crystal	symmetry	system	functional	remark	result	measured
NaGeBiTe3	P3m1	neutral Bi vacancy, 24-atom cell	r2SCAN	-	average outward displacement of the defect's nearest neighbors 0.005 Å; largest displacement magnitude among host-lattice atoms 0.454 Å	-
Y-Sc-Ir-Zn compound YScIrZn	-	thin film exposing the (110) face, thickness ≈ 10 Å, Lu substituted for the outermost Sc	r2SCAN	-	electron work function 3.39 eV	-
Sr2Cu2ZnO2S2(100)	I4/mmm	d_slab = 7.9 Å	r2SCAN+D3(BJ)-ATM	-	calculated E_gap 1.17 eV	bulk Sr2Cu2ZnO2S2 (I4/mmm): band gap 2.7 eV
Fe4Pt5Ni	P4/mmm	-	r2SCAN	-	minimum optical phonon frequency ω_min at the Γ point (imaginary modes negative) 43.20 cm^-1	-
Nb-Mn-Pt compound Nb2Mn3Pt	R-3m	Ag substituting for Pt (Ag_{Pt}), 1 in every 4 substituted	HSE06	doubtful: the cell isn't fully relaxed	DOS near EF (about ±0.4 eV) 0.555 states/eV per atom	-
Ti3Fe5RuSi2Ge	Cm	-	HSE06	-	ρ_calc 7.740 g/cm³; average nearest-neighbor distance ⟨dNN⟩ 2.437 Å; a 13.40 Å; unit-cell parameter b 4.038 Å; c-axis length 5.721 Å; β angle of the conventional unit cell 115.2 degrees	-
titanium aluminum sulfide Ti8AlS9	Cc	pair in the middle configuration	GFN1-xTB (tight binding)	-	DOS near EF (about ±0.4 eV) 2.382 states/eV per atom	-
Ir-In compound IrIn2	Fm-3m	-	PBEsol	-	formation energy from the elements -0.14 eV per atom	-
ScCu5	F-43m	-	r2SCAN	-	formation energy from the elements -0.17 eV per atom	-
ruthenium silver oxide RuAgO3	Pmmm	neutral native O interstitial (O_{i}), 30 atoms per supercell	r2SCAN	-	DOS near EF (about ±0.4 eV) 0.516 states/eV per atom	-
cesium copper silver oxide Cs2CuAgO2	Fmmm	-	HSE06	-	calculated E_gap 2.58 eV	-
Fe-Co-Pd-Pt compound FeCo4Pd4Pt	Pmm2	-	PBEsol	-	average distance between Pd and its 12 nearest neighbours 2.629 Å	-
RbHS	Cmcm	(100) surface, 12.2 Å film	r2SCAN	-	valence band maximum below the vacuum level 4.48 eV	-
Sr-Y-Au-Zn compound SrYAu2Zn2	P-3m1	(11-20) slab, d_slab = 4.5 Å	HSE06	doubtful: it includes the strain energy of another functional's geometry	specific surface energy 0.97 J m-2	-
rhodium bismuth sulfide RhBiS2	R-3m	Mn substituting for Rh (Mn_{Rh}), 14.3% Mn substitution	HISS	-	DOS near EF (about ±0.4 eV) 0.162 states/eV per atom; DOS spin polarization near EF 16.16 %; net μ_spin per cell 4.672 μ_B; max. atomic spin moment ms 4.483 μ_B	-
anti-CdI2-type ditantalum carbide	-	Ga substituting for Ta (Ga_{Ta}), 1 in every 18 substituted	r2SCAN	-	energy of substitution 2.83 eV	-
VNbO4	Pbcn	-	r2SCAN	-	DOS near EF (about ±0.4 eV) 0.218 states/eV per atom; DOS spin polarization near EF 98.87 %; max. atomic spin moment ms 1.523 μ_B	-
cesium gallium selenide CsGaSe2	C2/c	Bi substituting for Se (Bi_{Se}), 1 in every 16 substituted	SOGGA11	doubtful	calculated max. energy gap near EF 1.962 eV	-
Ti2W	P21/m	(010) surface, 6.7 Å film	r2SCAN+SOC	-	electron work function 4.55 eV	-
Sc-Rh-Cu-Ga compound Sc4RhCu2Ga	R-3m	(10-10) slab, d_slab = 4.0 Å	SG4	doubtful: it includes the strain energy of another functional's geometry	specific surface energy 1.67 J m-2	-
FeSn (iron monostannide)	-	thin film exposing the (10-11) face, film thickness ~8 Å	PBEsol+DMFT	-	max. long-lived d moment (PM state) 2.014 μ_B; largest instantaneous d-shell magnetic moment 2.420 μ_B	-
SnGeSi2O8	P-4	neutral Sn-on-Si antisite, 24-atom cell, from the pure elements	r2SCAN	-	energy of formation 5.02 eV	-
Mg-Ag-Zn-Ga compound MgAg3ZnGa	P2_1/m	neutral Ag-on-Zn antisite (Ag_{Zn}), 36-atom cell, chemical potentials of the pure elements	r2SCAN	-	energy of formation -0.02 eV	-
In2GaP2Sb	Cm	-	HSE06	-	calculated lowest direct bandgap 0.611 eV	-
MgSnPAs	I2_12_12_1	Ca substituting for Mg (Ca_{Mg}), 1 in every 10 substituted	HSE06	-	calculated max. energy gap near EF 1.744 eV; calculated energy gap between occupied and unoccupied states 1.744 eV	-
Bi2Sb4Se4Te5	P1	neutral Se-on-Sb antisite (site 2 of 4), 30-atom cell	N12	doubtful	net μ_spin per cell 0.001 μ_B; max. atomic spin moment ms 0.000 μ_B	-
Ta-Ti-W-Mo compound TaTi2WMo2	P4/mmm	-	optB88-vdW	-	DOS near EF (about ±0.4 eV) 1.321 states/eV per atom	-
Pd8Sn	I4/mmm	-	r2SCAN	-	DOS near EF (about ±0.2 eV) 0.995 states/eV per atom	-
AgAl	P3m1	Au substituting for Ag (site 3 of 3), 8.33% Au	r2SCAN+SOC	-	DOS near EF (about ±0.4 eV) 0.266 states/eV per atom	-
ordered In0.8Al0.2N(010)	Cm	d_slab = 6.9 Å	PBEsol	-	CBM depth below vacuum 4.62 eV	-
Ga2Al10As3P5Sb4	Cm	-	PET-MAD-S 1.6 (machine-learned potential)	-	K0 65 GPa	-
hafnium niobium sulfide Hf3NbS8	P-3m1	As substituting for S (As_{S}) (site 3 of 4), 1 in every 24 substituted	vdW-DF3-opt2	-	DOS near EF (about ±0.4 eV) 0.352 states/eV per atom	-